First-principles data

1. 2H-SnS2 (P-3m1), -0.8% biaxial strain in the (0001) plane: PBE+D3(BJ) (remark: without LO-TO splitting) highest-frequency Γ mode without LO–TO splitting 341 cm-1 [experiment: unstrained SnS2 (P-3m1): highest zone-centre phonon 339 cm⁻¹ (single crystal, room-temperature far-infrared reflectivity)]
2. SrPbPCl, sheet: PET-OMat-S (machine-learned potential) (remark: without LO-TO splitting) highest-frequency Γ mode without LO–TO splitting 274 cm-1
3. Rb2OsBr6 (Fm-3m): MACE-MPA-0 (machine-learned potential) (remark: without LO-TO splitting) highest-frequency Γ mode without LO–TO splitting 202 cm-1
4. Ca3AsI3 perovskite: PET-MAD-S 1.6 (machine-learned potential) (remark: without LO-TO splitting) highest-frequency Γ mode without LO–TO splitting 180 cm-1